{"formula": "BaPbZr2O6", "sg": "Amm2", "xc": "WC", "volume per atom [Å³/atom]": 14.6}
{"formula": "cubic SrTiO3", "sg": "Pm-3m", "case": "+3% biaxial strain in the (001) plane, other dimensions held", "xc": "DFT (r2SCAN)", "strain energy [meV atom⁻¹]": 27.28, "mean in-plane stress (negative in compression) [GPa]": 11.63}
{"formula": "SnSi2O6", "sg": "C2", "case": "+1.2% (010) biaxial strain", "xc": "MACE-MPA-0 (machine-learned potential)", "volume per atom [Å³/atom]": 15.2}
{"formula": "Y2ScInN4", "sg": "R3m", "case": "-2.4% (11-20) biaxial strain", "xc": "PET-MAD-S 1.6+D3(BJ) (machine-learned potential)", "volume per atom [Å³/atom]": 12.7}
{"formula": "chalcopyrite MgSiAs2", "xc": "DFT (PBEsol)", "remark": "without LO-TO splitting", "maximum zone-center phonon frequency (no LO-TO splitting) [cm^-1]": 389}
{"formula": "Hg2AsCl", "sg": "P3m1", "xc": "PBE+D3(BJ)", "remark": "doubtful: it includes the strain energy of another functional's geometry", "ΔEf [eV atom⁻¹]": -0.15}
{"formula": "LaCuZr2O6", "sg": "P4/mmm", "xc": "CHGNet 0.3.0 (machine-learned potential)", "remark": "without LO-TO splitting", "maximum zone-center phonon frequency (no LO-TO splitting) [cm^-1]": 728}
{"formula": "Ga2Al2N2AsP", "sg": "P2", "case": "+0.5% (001) biaxial strain", "xc": "DFT (PBE)", "remark": "doubtful", "average DOS within approximately ±0.2 eV of the Fermi level [states/eV per atom]": 0.102}
{"formula": "GaAlN2", "sg": "P3m1", "case": "P3m1 order with 17% unlike pairs", "xc": "DFT (PBE)", "volume per atom [Å³/atom]": 11.2}
{"formula": "CdMnTe2", "sg": "Cm", "case": "ε_[010] = +1.5%, uniaxial", "xc": "PET-OMat-S (machine-learned potential)", "volume per atom [Å³/atom]": 34.2}
{"formula": "eta-AuSn4", "sg": "Ccce", "case": "-1.5% (001) biaxial strain", "xc": "DFT (PBEsol)", "distance from Sn to its farthest first-shell neighbor [Å]": 3.006, "ε⊥ (normal to the (001) plane) [%]": 1.403}
{"formula": "Ge2BiSbSe5", "sg": "R3m", "xc": "DFT (r2SCAN)", "remark": "doubtful: the gap is so narrow that the bands may be crossed or inverted", "computed bandgap [eV]": 0.13}
{"formula": "Pb2TiCrO6", "sg": "P4/mmm", "xc": "SevenNet-l3i5 (machine-learned potential)", "remark": "without LO-TO splitting", "maximum zone-center phonon frequency (no LO-TO splitting) [cm^-1]": 530}
{"formula": "rutile NbO2", "sg": "P42/mnm", "xc": "DFT (PBE)", "volume per atom [Å³/atom]": 12.0, "observed": "NbO2 (I41/a): volume = 11.68 Å³/atom (diffraction)"}
{"formula": "Hf2PtNiGe2", "sg": "P-4m2", "case": "-1% (001) biaxial strain", "xc": "PET-MAD-S 1.6 (machine-learned potential)", "strain energy [meV atom⁻¹]": 2.307, "mean in-plane stress (negative in compression) [GPa]": -2.085}
{"formula": "ordered Mg0.5Zn0.5O", "sg": "R-3m", "xc": "rigid-ion Morse (force field)", "volume per atom [Å³/atom]": 9.3}